Calculated properties

At the r2SCAN+D3(BJ) level, C$_{12}$H$_{10}$Cl$_2$ZnN$_2$O$_4$ in P$\bar{1}$ shows an average volume per atom of 10.3 Å^3/atom.
At the DFT (PBEsol) level, Zr$_5$VC$_6$ in C2/m ((001)-plane biaxial strain: -1.5%) shows an average volume per atom of 11.8 Å^3/atom.
According to DFT (PBEsol), ScGe2 in Cmcm has an average volume per atom of 17.8 Å^3/atom.
At the SOGGA level, Y3FeGa5 in P-62m shows an average volume per atom of 18.6 Å^3/atom.
At the HSE06+D3(BJ) level, laitakarite (Bi$_4$Se$_3$) (ε_[11$\bar{2}$0] = +2.4%, uniaxial) shows an average volume per atom of 28.9 Å^3/atom. In the lab, unstrained Bi4Se3 (R-3m) shows a volume of 30.08 Å³/atom (diffraction).
According to DFT (r2SCAN), Pb4SnSe2Te3 in I4mm has an average volume per atom of 32.5 Å^3/atom.
At the optPBE-vdW level, Be$_2$Zn$_3$SSe$_4$ in I$\bar{4}$m2 shows an average volume per atom of 20.6 Å^3/atom.
According to DFT (r2SCAN), MgYPd in P$\bar{6}$2m has an average volume per atom of 21.6 Å^3/atom.